Computed values

[DFT-LDA] SbGaS2Te (space group Imm2, No. 44): calculated band gap Eg = 0.00 eV
[DFT (PBEsol)] RuCu (space group P-6m2): D_calc = 10.78 g cm⁻³, mean nearest-neighbor separation = 2.606 angstrom, a = 2.606 angstrom, unit-cell edge length c = 4.309 angstrom, ⟨dNN⟩ (Ru site, 12-fold coordination) = 2.617 angstrom
[DFT (PBEsol)] Ca4FeTaO8 (space group Cmmm, No. 65), lattice parameters set to Sr4FeTaO8 values: largest on-site spin moment = 2.193 Bohr magnetons
[DFT (PBEsol)] CuPt-ordered Ga0.5Al0.5As (space group R3m, No. 160): a = 4.023 angstrom, unit-cell edge length c = 19.70 angstrom, D_calc = 4.450 g cm⁻³, mean nearest-neighbor separation = 2.461 angstrom, shortest Ga–neighbor distance in the first coordination shell = 2.466 angstrom, maximum distance from Ga to its first-shell neighbors = 2.467 angstrom
[DFT (PBE)] Lu2MoN2O2 (space group P-6m2, No. 187), external pressure of 2.5 GPa: magnetic moment = 0.14 μ_B/atom
[DFT (PBEsol)] RuNiSi2 (space group P21, No. 4), (001) in-plane biaxial strain of -2.4%: a = 4.450 angstrom, cell length b = 4.492 angstrom, unit-cell edge length c = 4.672 angstrom, D_calc = 7.680 g cm⁻³, mean nearest-neighbor separation = 2.344 angstrom, shortest Ni–neighbor distance in the first coordination shell = 2.360 angstrom
[DFT (PBEsol)] GeAs2Te4 (space group I-4m2), at 2 GPa: a = 5.695 angstrom, unit-cell edge length c = 11.35 angstrom, D_calc = 6.612 g cm⁻³, mean nearest-neighbor separation = 2.837 angstrom, ⟨dNN⟩ (As site, 6-fold coordination) = 2.848 angstrom; vs observed: GeAs2Te4 (trigonal, R-3m) at ambient pressure: density 6.26 g/cm³ (X-ray density)
[SevenNet-0+D3(BJ) (machine-learned potential)] MgZn2O3 (space group P2/m): formation enthalpy = -1.89 eV atom⁻¹
[DFT (PBEsol)] Na2Hf3Cl8 (space group R3m, No. 160): volume per atom = 22.4 Å^3/atom
[GFN1-xTB (tight binding)] wurtzite Si0.5Ge0.5 (space group P63mc, No. 186), -3.6% [0001] uniaxial strain, lateral dimensions fixed: strain-induced change in total energy = 15.32 meV per atom, uniaxial stress (+ tensile, − compressive) = -6.099 GPa
[DFT (PBE)] ordered Ba0.5Sr0.5PbO3 (space group P4/mmm, No. 123): volume per atom = 16.5 Å^3/atom
[r2SCAN meta-GGA] Sc2InAl3N6 (space group Cm, No. 8), (001) in-plane biaxial strain of -4.5%: strain-induced change in total energy = 57.05 meV per atom, mean in-plane stress σ∥ (positive = tensile) = -17.93 GPa
[rev-vdW-DF2] AlBN2 (space group P3m1, No. 156) (remark: doubtful): N(E) within ~0.4 eV of EF = 0.100 states/eV per atom
[PBE+D3(BJ)] Ga4Te3S (space group P3m1), -3% biaxial strain in the (0001) plane, other dimensions held: strain-induced change in total energy = 17.01 meV per atom, mean in-plane stress σ∥ (positive = tensile) = -3.352 GPa
[DFT (PBEsol)] TaNO (space group C2/m, No. 12), +1.6% [001] uniaxial strain, lateral dimensions fixed: mean nearest-neighbor separation = 1.954 angstrom, shortest N–neighbor distance in the first coordination shell = 1.917 angstrom, maximum distance from N to its first-shell neighbors = 2.232 angstrom
[rVV10] ordered MoSe0.75Te1.25 (space group Pm, No. 6), +3% [010] uniaxial strain, lateral dimensions fixed: mean nearest-neighbor separation = 2.708 angstrom, shortest Te–neighbor distance in the first coordination shell = 2.741 angstrom, maximum distance from Te to its first-shell neighbors = 2.849 angstrom
[DFT (PBEsol)] Ni2InBi (space group P4mm, No. 99), external pressure of 4 GPa: relative volume change = -3.478 %
[PET-OMat-S (machine-learned potential)] Cs3Bi (space group Fm-3m, No. 225): volume per atom = 54.0 Å^3/atom
[rVV10] TaSiC2 (space group P-4m2, No. 115) (remark: doubtful: it includes the strain energy of another functional's geometry): formation enthalpy = 0.20 eV atom⁻¹
[PBE+D3(BJ)] cubic double perovskite Cs2AgInBr6: calculated band gap Eg = 0.19 eV; vs observed: optical gap 2.36 eV (powder, diffuse reflectance)
[DFT (PBE)] FePtAs (space group P-62m, No. 189), (0001) in-plane biaxial strain of -3.6%: out-of-plane strain normal to (0001) = 7.901 %
[HSE06 hybrid DFT] CuCl (space group Fm-3m, No. 225): calculated lowest direct bandgap = 4.274 eV; vs observed: CuCl (F-43m): band gap 3.3 eV (at the zone centre)
[PBE+SOC] NaZnAs (space group P4/nmm), on the lattice of NaZnSb (remark: doubtful: the gap is so narrow that the bands may be crossed or inverted): calculated lowest direct bandgap = 0.070 eV
[DFT (PBE)] rocksalt CrN (space group Fm-3m, No. 225) (remark: not the ground state): N(E) within ~0.2 eV of EF = 1.159 states/eV per atom, avg. Fermi velocity vF = 2.148 10⁵ m/s, degree of spin polarisation around EF = 71.49 %, largest on-site spin moment = 2.415 Bohr magnetons; vs observed: ordered moment 2.4 μB (for Cr, in the orthorhombic phase below the Néel point, by neutron diffraction)
[r2SCAN meta-GGA] ordered Ga0.2Al0.8As (space group Cm, No. 8), -1% strain applied along the [001] axis (remark: doubtful): electron effective mass m* = 0.32 m₀
[DFT-LDA] ordered MoSe1.5Te0.5 (space group P3m1, No. 156), -1.5% [11-20] uniaxial strain, lateral dimensions fixed: calculated lowest direct bandgap = 1.251 eV; vs observed: MoSe1.5Te0.5 (alloy, P63/mmc): optical gap 1.42 eV (1 layer, photoluminescence peak)
[DFT (PBEsol)] ordered Ta0.6Nb0.4C (space group C2/m, No. 12): volume per atom = 11.0 Å^3/atom
[DFT-LDA] HfSiC2 (space group P3m1, No. 156) (remark: doubtful): ε∞ (isotropic average) = 11.71, direction-averaged n(0) = 3.422
[HSE06 hybrid DFT] K5SeCl3 (space group P-62m, No. 189): calculated lowest direct bandgap = 1.590 eV
[DFT (PBEsol)] Na2CdSnSe4 (space group C2/m, No. 12), (010) in-plane biaxial strain of -1.5%: volume per atom = 23.2 Å^3/atom
[HSE06@PBE] SnSi2O6 (space group C2/c, No. 15), +1% (100) biaxial strain, out-of-plane dimension fixed: calculated lowest direct bandgap = 5.105 eV
[DFT (PBEsol)] PdSn (space group R-3m, No. 166): formation enthalpy = -0.37 eV atom⁻¹